Task: estimate the PET-OMat-S (machine-learned potential) result for Pt9Al2Sn [P-3m1].
Answer: elastic constant C44 63.08 GPa, Poisson's ratio (Hill average) 0.342, longitudinal speed of sound in a polycrystal 4.174 km/s, transverse speed of sound in a polycrystal 2.047 km/s and elastic Debye temperature 273.9 K

Q: What does r²SCAN give for GeSi₃ [Cmcm] ((001) biaxial strain, ε_∥ = -2.25%, ε_⊥ = 0)?
A: The energy relative to the unstrained cell is 16.02 meV/atom and the mean in-plane stress, positive in tension is -5.691 GPa.

Q: What does r²SCAN give for CuPt-ordered InAlP₂ [R3m] (-2% (0001) biaxial strain)?
A: The calculated smallest direct gap is 2.089 eV.
In the lab, Al0.5In0.5P (alloy, F-43m) shows a smallest direct gap of 2.69 eV (film, 5 K).

Q: What does r²SCAN give for CdHgZnTe3 [Pmm2] (remark: without LO-TO splitting)?
A: The highest zone-center phonon frequency is 179 cm-1.